Computed values

crystal & space group & case & functional & result & expt. \\
\hline
CuZn2O3 & Imm2 & - & SevenNet-l3i5 (machine-learned potential) & modulus of rigidity (Hill average) 21.53 GPa; VRH-averaged elastic modulus E 61.05 GPa & - \\
KNaMn4O9 & C2/m & - & PBE+U & max. atomic spin moment m_s 3.300 Bohr magnetons & - \\
stannite Cu2HgSnSe4 & I-42m & +4.5% strain along [001], no Poisson relaxation & r²SCAN & strain energy E_s 10.97 meV atom⁻¹; σ (uniaxial, tension positive) 3.213 GPa & - \\
RuNiAl2 & P4/mmm & [100], [001] shear strain component = +4.5% & PBE & DOS within ~0.2 eV of E_F 0.349 states/eV per atom; Fermi velocity averaged over the Fermi surface 5.295 10⁵ m/s; strain energy E_s 8.527 meV atom⁻¹; shear stress σ_s 4.724 GPa & - \\
aluminum arsenate & P-421m & - & PBEsol & V/N 9 Å³/atom & AlAsO4 (P3121): volume = 13.61 Å³/atom (173 K, diffraction) \\
B2 cobalt aluminide & - & - & SCAN & DOS within ~0.2 eV of E_F 0.343 states/eV per atom; Fermi velocity averaged over the Fermi surface 2.882 10⁵ m/s & - \\
AlGaP2S8 & C2 & - & r²SCAN & electron effective mass 0.79 m₀ & - \\
GaAlNP & P3m1 & - & MACE-MPA-0 (machine-learned potential) & C44 45.37 GPa & - \\